* orthorhombic strontium fluoride (SrF2) [Pnma], +3.6% shear deformation between [001] and [010]: PBE0@PBE theoretical smallest direct gap 9.884 eV
* Ti2Ni2Cu2Al9 [P3m1]: r2SCAN meta-GGA density of electronic states g(E) within roughly 0.4 eV on either side of the Fermi level 0.446 states/eV per atom
* cubic TiK4Se4 [P-43m]: PET-OMAD-S (machine-learned potential) (remark: without LO-TO splitting) highest Γ-point phonon frequency 333 cm-1
* tetragonal Ni6PtFe [P4/mmm]: RPBE density of electronic states g(E) within roughly 0.2 eV on either side of the Fermi level 1.211 states/eV per atom, spin polarization near the Fermi level -65.23 %, largest local spin magnetic moment μ_spin 2.840 μ_B
* β-quartz silicon dioxide, under uniaxial strain of +2.4% in the [1-100] direction: PET-OMat-S (machine-learned potential) average volume per atom 14.1 Å³ per atom; vs measured: unstrained SiO2 (P6222): volume 13.23 Å³/atom (diffraction)
* cubic lead titanium oxide: DFT (PBE) average volume per atom 12.6 Å³ per atom; vs measured: PbTiO3 (P4mm): volume 12.68 Å³/atom (298 K, diffraction)
* trigonal AlCoAg2 [P3m1], at a pressure of 2.5 GPa: LAK density of electronic states g(E) within roughly 0.2 eV on either side of the Fermi level 0.356 states/eV per atom, spin polarization near the Fermi level -24.43 %, largest local spin magnetic moment μ_spin 1.782 μ_B
* trigonal MnCdS2 [P-3m1]: SevenNet-l3i5 (machine-learned potential) (remark: not the ground state) average volume per atom 19.4 Å³ per atom
* rhombohedral In2ZnSiO6 [R-3], +3% (0001) biaxial strain: DFT (PBEsol) average volume per atom 11.0 Å³ per atom
* hexagonal La2O3 [P-3m1], +2% uniaxial strain along [0001], other dimensions held: DFT (PBE) strain energy Es 2.328 meV per atom, σ (uniaxial, tension positive) 2.517 GPa
* monoclinic Ga4P2SbAs [Cm], -1.2% (001) biaxial strain: DFT (PBEsol) strain energy Es 2.969 meV per atom, average in-plane normal stress (+ tensile, − compressive) -1.660 GPa
* orthorhombic Al2In5SbAs6 [Imm2]: DFT (PBE) ΔHf -0.27 eV/atom
* orthorhombic BiCuF4 [Cmmm]: r2SCAN meta-GGA theoretical electronic band gap 0.00 eV
* monoclinic Al3GaO6 [Cm], under uniaxial strain of +2% in the [100] direction: DFT (PBE) lattice constant a 12.34 Å, lattice constant b 2.968 Å, cell length c 5.690 Å, theoretical density 4.047 g cm⁻³, mean nearest-neighbour distance 1.812 Å, shortest center-to-vertex distance in the O coordination polyhedron 1.774 Å
* tetragonal Hf3BaO6 [P4/mmm]: DFT (PBEsol) (remark: doubtful: it includes the strain energy of another functional's geometry) ΔHf -2.77 eV/atom
* orthorhombic TiZrSr2O6 [Pmm2], at a pressure of 2 GPa: PET-OMat-S (machine-learned potential) average volume per atom 13.4 Å³ per atom
* cubic silicon (Si) [I-43m], at a pressure of 1 GPa: DFT (PBE) effective mass of electrons 0.68 m_0; vs measured: Si (Fd-3m) at ambient pressure: electron mass 0.26 mₑ (a conductivity mass)
* Sc2Sb2SeS2Te3, freestanding sheet: HSEsol theoretical smallest direct gap 1.802 eV
* GaAlTe2, sheet: PBE0@PBE (remark: doubtful) E_vac − E_CBM 3.07 eV
* monoclinic GaSc6N7 [C2/m]: r²SCAN+rVV10 effective mass of electrons 0.29 m_0
* PbSnSSe, freestanding sheet, under an in-plane biaxial strain of +1.5%: revPBE directional harmonic mean hole mass ⟨1/mh*⟩⁻¹ 0.232 m_0
* GaAlO3 [R3m], +1.6% biaxial strain in the (11-20) plane, other dimensions held: WC effective mass of electrons 0.28 m_0
* monoclinic SnGe3Te4 [C2/m]: MACE-MPA-0 (machine-learned potential) shear modulus (VRH average) 27.46 GPa, aggregate Young's modulus Y (VRH) 68.39 GPa, Poisson's ratio (Voigt–Reuss–Hill average) 0.245, polycrystalline longitudinal elastic wave velocity vl 3.625 km/s, polycrystalline transverse sound velocity 2.106 km/s, Debye temperature from elastic constants 228.0 K; vs measured: Ge0.75Sn0.25Te (alloy, R3m): longitudinal speed of sound 3 km/s (resonant ultrasound spectroscopy), transverse speed of sound 1.6 km/s (resonant ultrasound spectroscopy); SnGe3Te4 (alloy, R3m): shear modulus 16.5 GPa (resonant ultrasound spectroscopy at room temperature), Young's modulus 42.9 GPa (resonant ultrasound spectroscopy at room temperature), Poisson's ratio 0.29 (resonant ultrasound spectroscopy at room temperature)
* HfPtGe2 [Pmn21], +2% biaxial strain in the (001) plane: r2SCAN meta-GGA first-shell Ge bond distance (max.) 2.887 Å, strain component in the direction normal to (001) -2.105 %
* hexagonal W2MoN3 [P-62c]: PET-MAD-S 1.6 (machine-learned potential) average volume per atom 10.1 Å³ per atom
* trigonal CrMo4Zr3N8 [P3m1]: PET-OMat-S (machine-learned potential) bulk elastic modulus 263 GPa
* B20 ruthenium monosilicide, -0.75% (110) biaxial strain: RPBE strain energy Es 1.903 meV per atom, average in-plane normal stress (+ tensile, − compressive) -3.025 GPa
* rutile (titania): DFT (PBE) theoretical smallest direct gap 1.792 eV; vs measured: smallest direct gap 3.2 eV (rutile)
* Ga4Sb3Bi [P1], Cm order with 42% unlike pairs: PET-OMat-S+D3(BJ) (machine-learned potential) E − E(Pm ordering) 0.378 meV per atom
* trigonal Al2PSb [P3m1], under uniaxial strain of -0.5% in the [11-20] direction: r2SCAN meta-GGA effective mass of electrons 0.18 m_0
* tetragonal lithium hydroxide (LiOH) [P4/nmm], -1% (001) biaxial strain: PBE+D3(BJ) directional harmonic mean hole mass ⟨1/mh*⟩⁻¹ 1.771 m_0, strain energy Es 0.611 meV per atom, average in-plane normal stress (+ tensile, − compressive) -0.821 GPa
* α-quartz GeO2 [P3221]: revPBE theoretical electronic band gap 3.36 eV; vs measured: band gap 6.6 eV (hexagonal, quartz type)